Simulation summary

* MgP2O6 (P-31m): HSE06 lowest optical phonon at the zone centre (negative if imaginary) 277.8 cm⁻¹
* Bi2S2Se (Immm): PBEsol volume 29.5 Å³/atom
* tetragonal Cs4TlCl5 (I4), -2.4% strain applied along the [100] axis: r²SCAN+SOC energy relative to the unstrained cell 1.418 meV/atom, uniaxial stress, positive in tension -0.453 GPa
* cubic CoMg (Pm-3m): HISS (remark: doubtful) volume 16.9 Å³/atom [experiment: CoMg (Fd-3m): volume 15.57 Å³/atom (diffraction)]
* cubic gallium niobate (F-43m), constrained to the AlNbO4 lattice: DD-RSH-CAM computed band gap 9.47 eV
* cubic ZrNi4Ag (F-43m), (001)-plane biaxial strain: +2.4%: PET-OMAD-S (machine-learned potential) volume 13.1 Å³/atom
* orthorhombic Cu2SiS2Se (Imm2): HSE06 electron effective mass 0.34 m_e
* trigonal Ni2Ga2Ge (P-3m1): r2SCAN volume 13.7 Å³/atom
* monoclinic Al2TeS4 (C2/m): HSE06+D3 density 3.030 g/cm³, mean distance to the nearest neighbour 2.294 Å, lattice constant a 12.53 Å, lattice constant b 3.707 Å, lattice constant c 9.136 Å, β of the conventional cell 126.8 °
* cubic V6SiAs (Pm-3): HSEsol volume 12.5 Å³/atom
* rock-salt cadmium selenide: PET-OMAD-S (machine-learned potential) volume 22.3 Å³/atom [experiment: CdSe (P63mc): volume 28.05 Å³/atom (diffraction)]
* triclinic Cu2InAlSe3S (P1): PBEsol longitudinal speed of sound in a polycrystal 4.565 km/s, transverse speed of sound in a polycrystal 2.284 km/s, elastic Debye temperature 273.2 K
* triclinic Ta8MnMo (P-1): r2SCAN lowest optical phonon at the zone centre (negative if imaginary) 107.8 cm⁻¹
* rhombohedral CaBi2ZrO6 (R-3): optB88-vdW volume 15.4 Å³/atom
* cubic TaTiWMo (F-43m): PET-OMat-S (machine-learned potential) volume 16.5 Å³/atom
* rhombohedral Cd3ZnS4 (R3m): PBE0+SOC computed smallest direct gap 2.873 eV
* YTi3B8 (P6/mmm): PET-OMAD-S (machine-learned potential) formation energy -0.93 eV/atom
* rhombohedral Ti4MoV3C4 (R3m): PET-OMAD-S (machine-learned potential) (remark: doubtful: the cell is unstable against strain in DFT) bulk modulus 169 GPa
* rhombohedral Lu2YAlO6 (R-3): PET-OMAD-S (machine-learned potential) elastic constant C44 57.40 GPa, Poisson's ratio (Hill average) 0.286, longitudinal speed of sound in a polycrystal 5.452 km/s, transverse speed of sound in a polycrystal 2.985 km/s, elastic Debye temperature 427.7 K
* SnSi6C (Pm), -2.25% biaxial strain in the (100) plane, other dimensions held: r²SCAN+rVV10 energy relative to the unstrained cell 15.34 meV/atom, mean in-plane stress, positive in tension -6.220 GPa
* A15 V3Ir, -1.5% strain applied along the [001] axis: r²SCAN+SOC volume 13.3 Å³/atom [experiment: unstrained V3Ir (Pm-3n): volume 13.70 Å³/atom (diffraction)]
* orthorhombic YPt2Cu3 (Imm2): PBEsol density of states within about 0.2 eV of the Fermi level 0.245 states/eV per atom, shear modulus (Hill average) 58.45 GPa, Young's modulus (Hill average) 155.6 GPa, Drude plasma energy (mean over directions) 3.593 eV, resistivity times mean free path, ρλ (mean over directions) 22.91 10⁻¹⁶ Ω m², Poisson's ratio (Hill average) 0.331
* trigonal YLa (P-3m1): HSE06 (remark: doubtful) density of states within about 0.2 eV of the Fermi level 1.373 states/eV per atom, mean Fermi velocity 2.570 10⁵ m/s
* monoclinic Hf2ZrS2Te2Se2 (C2/m): PET-MAD-S 1.6 (machine-learned potential) (remark: doubtful: it includes the strain energy of another functional's geometry) energy of mixing from Hf2ZrS2Se4 and Hf2ZrS2Te4 in the C2/m structure -1.644 meV/atom
* tetragonal Ni2AlGa (P4/mmm): HSE06 volume 11.9 Å³/atom
* orthorhombic PbSi3CGe3 (Pmm2), (100)-plane biaxial strain: +3.6%: r2SCAN longest distance from C to its first shell of neighbours 1.930 Å, strain normal to the (100) plane -1.292 %
* orthorhombic Ba2Au2In (Immm): r2SCAN volume 30.9 Å³/atom
* tetragonal Sc2GaAlN4 (P4/mmm), +2.4% biaxial strain in (001), no Poisson relaxation: PET-OMat-S+D3(BJ) (machine-learned potential) energy relative to the unstrained cell 17.60 meV/atom, mean in-plane stress, positive in tension 10.68 GPa
* KBr2Cl (R-3m): rSCAN formation energy -1.05 eV/atom
* rhombohedral cadmium cyanamide (R-3m), (0001)-plane biaxial strain: +0.5%: LDA mean electronic relative permittivity 4.582, long-wavelength refractive index (mean over directions) 2.140, birefringence (extraordinary less ordinary index) 0.726
* TiVSi2 (Pmc21): PET-OMat-S (machine-learned potential) lowest optical phonon at the zone centre (negative if imaginary) 161.5 cm⁻¹
* monoclinic GaAl3N3As (Pm): PBEsol (remark: without LO-TO splitting) highest zone-center phonon 684 cm-1